We ran DSH on L-Mg2NF (under 10 GPa pressure) and found that its theoretical energy band gap is 5.10 eV.

When SrCuSF (P4/nmm) is measured, the band gap is 3.1 eV. When SrCuSF in P4/nmm, tetragonal is calculated with DFT-PBEsol, the theoretical energy band gap is 1.62 eV.

We ran B3PW91 on CaBeSi2N4 in I-4 and found that its theoretical energy band gap is 4.79 eV.

When Sc3Ir2Zn in P4/mmm, tetragonal is calculated with hybrid DFT (HSE06), the theoretical energy band gap is 0.00 eV.

We ran RS-DDH on KSnS3 in P-1, triclinic ((001) in-plane biaxial strain of -1.5%) and found that its theoretical energy band gap is 2.85 eV.

We ran DD-RSH-CAM on Mg2CdZnTe4 in Cm, monoclinic (uniaxial ε_[010] = +1.5%, ε⊥ = 0) and found that its theoretical energy band gap is 2.67 eV.

We ran LDA (VWN) on KHBr2 in I4/mcm, tetragonal and found that its theoretical energy band gap is 4.14 eV.

We ran hybrid DFT (HSE06) on ordered Al0.5Ga0.5N in R-3m, rhombohedral and found that its theoretical energy band gap is 3.72 eV.

When Rb5AuI4 in I4/mmm is calculated with hybrid DFT (HSE06), the theoretical energy band gap is 3.52 eV.

When W3Se4Te2 in P-3m1, trigonal is calculated with N12-SX, the theoretical energy band gap is 0.00 eV.

When CaVO3 in R3c, rhombohedral (with the lattice vectors of CaNbO3) is calculated with DFT (r2SCAN), the theoretical energy band gap is 0.32 eV.

In experiments on GaP (F-43m), the band gap is 2.26 eV (approximate). We ran OFR2 on GaP in I4mm, tetragonal and found that its theoretical energy band gap is 0.00 eV.

When CoRhFeGa in Pmmm, orthorhombic is calculated with TM, the theoretical energy band gap is 0.00 eV.

We ran hybrid DFT (HSE06) on Cd2SiO4 in I-42d, tetragonal and found that its theoretical energy band gap is 3.20 eV.

When Cu3Ge in P63/mmc, hexagonal is calculated with DFT (r2SCAN), the theoretical energy band gap is 0.00 eV.

When F in I4/m, tetragonal (under 0.5 GPa pressure) is calculated with DD-PBE0, the theoretical energy band gap is 12.69 eV.